First-principles data

Compound, Symmetry, System, lab value, Method, Remark, Result
Co3Ni3PdZn, P4mm, -, -, MACE-MPA-0 (machine-learned potential), -, E_form -0.03 eV per atom
Ti2V2Si3Ge, Pmm2, -, -, PET-MAD-S 1.6 (machine-learned potential), -, bulk modulus 130 GPa
wurtzite aluminum nitride, P63mc, +3.38% shear strain between [1-100] and [0001], "unstrained AlN (wurtzite, P63mc): band gap 6.28 eV (300 K)", HSE06@PBE, -, calculated lowest direct bandgap 5.487 eV
Ti2Se, P-3m1, -, Ti2Se (Pnnm): volume 16.46 Å³/atom (diffraction), GFN1-xTB (tight binding), doubtful: it relaxed to a cell whose proportions differ from the given one's by over 8%, V/N 19.7 Å³ per atom
LiScBi2O7, C2, -, -, DFT-PBE, -, "⟨dNN⟩ (Bi site, 4-fold coordination) 2.081 angstrom"
diamond cubic Si, Fd-3m, -, volume 20.02 Å³/atom (diffraction), r2SCAN+rVV10, -, V/N 20.0 Å³ per atom
CdZnO2, R-3m, -, -, RPBE, -, E_form -1.25 eV per atom
Sc7InN8, C2/m, +0.5% biaxial strain in the (010) plane, -, DFT-PBEsol, -, hole eff. mass (directional harmonic avg.) 0.362 m0
MgLu, Pm-3m, on the lattice of MgY, -, DFT-PBE, -, bulk modulus 36 GPa
MoReS4, P-6m2, at 6 GPa, -, PBE+D3(BJ), -, change in cell volume -7.652 %
ordered HgS0.5Se0.5, Cm, -, -, DFT-PBEsol, -, V/N 27.3 Å³ per atom
barium carbide, I4/mmm, on the lattice of SrC2, -, DFT-PBE, -, lowest zone-centre optic mode frequency (negative when imaginary) 118.7 cm⁻¹; direction-averaged optical dielectric constant 3.939
ordered In0.5Al0.5Sb, P-4m2, +4.5% shear strain between [001] and [110], -, DFT (LDA), -, calculated bandgap 0.43 eV
HfSeTe, -, two-dimensional (2D) nanosheet, -, DFT (LDA), -, work function Φ 5.00 eV
ordered AlP0.75As0.25, P-4m2, -, -, DFT-PBE, -, elastic modulus C13 58.01 GPa; elastic modulus C33 119.5 GPa; elastic modulus C44 58.07 GPa; Voigt-Reuss-Hill Poisson ratio ν_VRH 0.259; empirical-model Hv 6.830 GPa; aggregate compressional wave velocity VP 7.226 km s⁻¹
rhodium, Fm-3m, -, volume 13.75 Å³/atom (diffraction), DFT-PBE, -, V/N 14.1 Å³ per atom
ZrTi5N6, C2/m, +0.5% uniaxial strain along [100], -, DFT-PBEsol, -, unit cell dimension a 5.263 angstrom; b lattice parameter 9.059 angstrom; cell parameter along the c axis 5.227 angstrom; ρ_calc 5.864 g/cc; nearest-neighbor distance averaged over all atoms 2.093 angstrom; d_min(N–first shell) 2.066 angstrom
cesium aluminum hydride, Cmc21, -, "CsAlH4 (phase not stated): formation enthalpy -165 kJ/mol, or -0.285 eV/atom (298 K)", DFT (LDA), doubtful: it includes the strain energy of another functional's geometry, E_form -0.27 eV per atom
TaNbMo3, Cm, -, -, DFT-PBEsol, -, E_form -0.13 eV per atom
Pb4S2SeTe, Pm, +1.5% biaxial strain in the (100) plane, -, rev-vdW-DF2, doubtful, longest S–X distance (X = first-shell neighbor) 3.240 angstrom
ordered Ge0.5Si2.5N4, Pm, "-3% biaxial strain in the (010) plane, other dimensions held", -, DFT-r2SCAN, -, nearest-neighbor distance averaged over all atoms 1.701 angstrom; d_min(Si–first shell) 1.679 angstrom; longest Si–X distance (X = first-shell neighbor) 1.728 angstrom
Be4SeS3, P-43m, -, -, DFT-r2SCAN, -, total (electronic + ionic) dielectric constant 7.2
MgAgB2, P-6m2, at 6 GPa, -, MS2, -, density of states within about 0.2 eV of the Fermi energy 0.288 states/eV per atom; mean Fermi speed 7.872 10⁵ m/s
ordered WSe0.25S1.75, Cm, -2% biaxial strain in the (100) plane, -, optB88-vdW, -, hole eff. mass (directional harmonic avg.) 0.791 m0